We ran HSE06@PBE on defect chalcopyrite cadmium aluminum selenide [No. 82] (-0.8% biaxial strain parallel to (001)) and found that its computed band gap is 3.0 eV. Experiment gives unstrained CdAl2Se4 (I-4) a band gap of 3.07 eV (single crystal, 85 K, transmittance and reflectance).

We ran DFT-PBEsol on Fe5Si [No. 189] and found that its volume is 10 Å³ per atom.

When FeCo4Pt [P6/mmm] (+4.5% shear strain between [0001] and [11-20]) is calculated with DFT-r2SCAN, the spin polarisation near the Fermi level is -65.28 %, the largest spin moment on one atom is 3.075 μB, the energy relative to the unstrained cell is 0.579 meV/atom and the shear stress is -0.014 GPa.

When AgAuCl6Cs2 [No. 139] (under uniaxial strain of +2.4% in the [001] direction, other dimensions fixed) is calculated with DFT-PBEsol, the mean distance to the nearest neighbour is 2.600 Å, the shortest distance from Cl to its first shell of neighbours is 2.328 Å and the longest distance from Cl to its first shell of neighbours is 2.371 Å.

We ran DFT-r2SCAN on In4AlN4As [R3m] and found that its volume is 17 Å³ per atom.

When Pt4S6Se4Ta [No. 156] is calculated with DFT-HSE06 (remark: doubtful: it includes the strain energy of another functional's geometry), the formation energy is -0.5 eV per atom.

When Mg5PdIn2 [I4/mmm] is calculated with DFT-HSE06 (remark: doubtful), the density of states within about 0.2 eV of the Fermi level is 0.358 states/eV per atom.

We ran SevenNet-0 (machine-learned potential) on ZrTiNi2Ge2 [Pmn21] and found that its lowest optical phonon at the zone centre (negative if imaginary) is 79.12 cm⁻¹.

We ran DFT-r2SCAN on AlC2SnZr6 [No. 225] and found that its computed band gap is 0.0 eV.

We ran DFT-HSE06 on Al5N4As [R-3m] and found that its lowest optical phonon at the zone centre (negative if imaginary) is -138.9 cm⁻¹.

We ran DFT-r2SCAN on alpha-nickel(II) sulfide (-2.25% biaxial strain in (0001), no Poisson relaxation) (remark: doubtful) and found that its mean Fermi velocity is 3.538 10⁵ m/s and its energy relative to the unstrained cell is 15.39 meV/atom.

When SnS2O8 [C2/m] (at 3 GPa) is calculated with GW (G0W0@HSE06), the computed band gap is 6.4 eV.

When CaAt2 [P-3m1] is calculated with rev-vdW-DF2, the computed band gap is 2.9 eV.

When C8H18N2S4 [No. 12] is calculated with optB88-vdW, the hole mass (harmonic mean over directions) is 3.004 m_e.

We ran DFT-HSE06 on CaHgAs [P63/mmc] and found that its computed band gap is 0.0 eV.

We ran DFT-r2SCAN on Ga5IrU [No. 123] (uniaxial strain ∥ [100]: +0.5%) and found that its volume is 18 Å³ per atom. In experiments on unstrained Ga5IrU (P4/mmm), the volume is 17.96 Å³/atom (diffraction).

We ran MS-PBEl on Ge3S2Te4 [No. 156] and found that its density of states within about 0.2 eV of the Fermi level is 0.656 states/eV per atom.

When brownmillerite In2O5Sr2 [No. 46] (uniaxial strain ∥ [010]: -0.5%) is calculated with DFT-r2SCAN, the computed band gap is 1.5 eV.

When AlIn3Mo2Sc [No. 65] (Cmmm configuration, 25% heteroatomic pairs) is calculated with DFT-HSE06, the density of states within about 0.4 eV of the Fermi level is 0.416 states/eV per atom.

We ran DFT-HSE06 on Ba3Ca2Nb4O15 [No. 156] (lattice parameters set to Ba3Sr2Nb4O15 values) and found that its computed smallest direct gap is 4.136 eV.

When ordered NbSe0.5S0.5 [No. 8] is calculated with DFT-r2SCAN, the formation energy is -0.9 eV per atom.

We ran DFT-PBEsol on CoNi2Si3V3 [No. 156] and found that its volume is 13 Å³ per atom.

When Ag2AsMn2S6 [No. 15] is calculated with MACE-MPA-0 (machine-learned potential), the volume is 20 Å³ per atom.

When NaOS2V2 [No. 123] is calculated with r²SCAN+D3(BJ)-ATM, the density of states within about 0.4 eV of the Fermi level is 0.275 states/eV per atom and the largest spin moment on one atom is 1.667 μB.

When BaMoO8Tl2W [No. 160] is calculated with DFT-r2SCAN, the hole mass (harmonic mean over directions) is 1.172 m_e.

When CuInNiPd [No. 47] is calculated with DFT-HSE06, the computed band gap is 0.0 eV.

We ran r²SCAN+D3(BJ) on Hf3Pt2S7Se3 [No. 156] and found that its mean electron effective mass is 0.65 electron masses.

We ran DFT-PBEsol on Al2As3In3Sb2 [No. 44] and found that its median energy of the optical transitions is 3.383 eV.

We ran PET-MAD-S 1.6 (machine-learned potential) on zircon-type lutetium orthovanadate [No. 141] (-1.5% biaxial strain parallel to (001)) and found that its energy relative to the unstrained cell is 4.935 meV/atom and its mean in-plane stress, positive in tension is -4.240 GPa.

When GaNi2Ru [No. 123] is calculated with MACE-MPA-0 (machine-learned potential), the shear modulus (Hill average) is 66.06 GPa, the Young's modulus (Hill average) is 176.3 GPa, the elastic constant C11 is 216.9 GPa, the elastic constant C12 is 180.1 GPa, the elastic constant C13 is 137.1 GPa and the elastic constant C33 is 254.6 GPa.

We ran MS0 on Nb3Ni2 [No. 194] and found that its volume is 16 Å³ per atom.

When ZrTi2N3 [I4/mmm] is calculated with DFT-r2SCAN, the lattice constant a is 3.102 Å, the lattice constant c is 13.13 Å, the density is 6.019 g/cm³, the mean distance to the nearest neighbour is 2.102 Å, the shortest distance from Zr to its first shell of neighbours is 2.193 Å and the longest distance from Zr to its first shell of neighbours is 2.226 Å.